PET-OMat-S (machine-learned potential) gives half-Heusler MnPtSn (F-43m) an average volume per atom of 20.0 Å³/atom. In the lab, MnPtSn (F-43m) shows a volume of 20.48 Å³/atom (diffraction). GGA-PBEsol predicts that Ra2TeF2 (I4/mmm) has an average volume per atom of 28.0 Å³/atom.